First-principles data

LaCoO3 [Imma]
functional: GGA-PBEsol
magnetic moment: 0.22 μB/atom
observed: LaCoO3 (phase not stated): saturation moment per atom 0.14 μB (film, 10 K, epitaxially strained on LSAT(111))

L10 FePt [P4/mmm], at 8 GPa
functional: OFR2
density of states within about 0.2 eV of the Fermi level: 0.574 states/eV per atom
mean Fermi velocity: 5.521 10⁵ m/s
spin polarisation near the Fermi level: -36.02 %
largest spin moment on one atom: 2.899 μB
observed: FePt (P4/mmm): ordered moment 2.8 μB (for Fe, by neutron diffraction, on a bulk sample)

ordered Mo0.5W0.5Pt2 [C2/m]
functional: HSE
density of states within about 0.2 eV of the Fermi level: 0.442 states/eV per atom

γ-nitrogen (N), at 2 GPa
functional: MVS
hole mass (harmonic mean over directions): 4.176 m_e

Mo2S3 [P21/m], (001) plane strained biaxially by +1.5%
functional: GFN1-xTB (tight binding)
remark: doubtful: it relaxed to a cell whose proportions differ from the given one's by over 8%
density of states within about 0.2 eV of the Fermi level: 0.278 states/eV per atom
energy relative to the unstrained cell: 3.896 meV/atom
mean in-plane stress, positive in tension: 2.192 GPa

Ir7Al3 [C2/m], (010) plane strained biaxially by -1%
functional: GGA-PBEsol
calculated band gap: 0.00 eV

VSnSe2Te2 [P2/m]
functional: rVV10
remark: not the ground state
density of states within about 0.2 eV of the Fermi level: 0.754 states/eV per atom
spin polarisation near the Fermi level: 33.90 %
shear modulus (Hill average): 11.59 GPa
Young's modulus (Hill average): 31.38 GPa
largest spin moment on one atom: 1.080 μB
Poisson's ratio (Hill average): 0.354

Ta2RuGe2 [P4/mbm]
functional: BEEF-vdW
volume: 16.3 Å³/atom